Formula, Symmetry, Case, observed, Method, Result
LaBN2, #36, -, LaBN2 (P-1): volume 12.64 Å³/atom (diffraction), r2SCAN, volume 13.4 Å³ per atom
LiPtSb, F-43m, -, -, r²SCAN+rVV10, width of the hyperbolic range of photon energy 0.00 eV; chroma C* 29; lightness L* 90; redness a* -2; yellowness b* 29; least plasma energy over polarisations 7.25 eV
KZnVO4, I-4, -, -, "r²SCAN, of the electrons alone, at long wavelengths", refractive index 1.705; birefringence 0.005
KBa2In3Br8, #1, -, -, r²SCAN+rVV10, formation energy -1.67 eV per atom
Mg2Cu3Zn, #166, -, -, r2SCAN, net magnetic moment 0.00 μB per atom
LuGeF7, #19, -, -, r2SCAN, density 5.52 g/cm³; energy above competing phases 7 meV/atom; cohesive energy 4.99 eV/atom
Pb2Th5O12, #139, -, -, r2SCAN, electronic permittivity 4.91
Cs2HfO3, Cmcm, -, -, r²SCAN+rVV10, density 6.48 g/cm³; energy above competing phases -82 meV/atom; cohesive energy 5.56 eV/atom
Y2PdPt, #225, -, -, PBEsol, volume 20.6 Å³ per atom
MgIn2Se4, #82, -, -, r2SCAN, formation energy -0.93 eV per atom
SrMg3P, #221, -, -, r2SCAN, net magnetic moment 0.00 μB per atom
TlFeO2, #122, -, -, r2SCAN, "hole mass in the heaviest direction 9.93 mₑ; holes' distance to the next band at their edge 0.44 eV; electrons' least distance to the next band, among the states near their edge 0.27 eV; holes' least distance to the next band, among the states near their edge 0.20 eV"
K2TeS2, #44, -, -, r²SCAN+rVV10, largest coupling of a longitudinal thickness vibration 52.2 %; largest longitudinal piezoelectric strain coefficient 89.4 pC/N; largest longitudinal piezoelectric stress coefficient 2.32 C/m²; largest longitudinal piezoelectric voltage coefficient 235.5 mV m/N; hydrostatic piezoelectric coefficient 75.7 pC/N; largest piezoelectric shear coefficient 72.8 pC/N
Au2HfIn, #225, -, -, isotropic Eliashberg theory in PBEsol, superconducting temperature by isotropic Eliashberg theory 0.3 K
Cs2NaGaP2, #72, -, -, r²SCAN+rVV10, formation energy -0.63 eV per atom
LiYSe2, #8, "gap: HSE06, wavelength: 589, thickness: 500", -, "r²SCAN with independent particles and HSE06's gap, at long wavelengths", long-wave refractive index by independent particles 2.46; long-wave birefringence by independent particles 0.067